Calculations on Mg1 Nb2 O6 (P4₂/mnm) with HSE yield a calculated E_g (direct) of 3.66 eV, a calculated band gap with SOC of 3.63 eV, a crystallographic density D_x of 4.99 g/cc and an E_hull (compound itself excluded from the hull) of 36 meV per atom. As measured, Mg1 Nb2 O6 (Pbcn) has an optical gap of 4.2 eV (single crystal, 15 K, optical absorption edge). As measured, Mg1 Nb2 O6 (columbite, Pbcn) has a density of 5.04 g/cm³.
Calculations on BiSbSe3 (R3m) with HSE06+D3 yield an average volume per atom of 26 Å3/atom.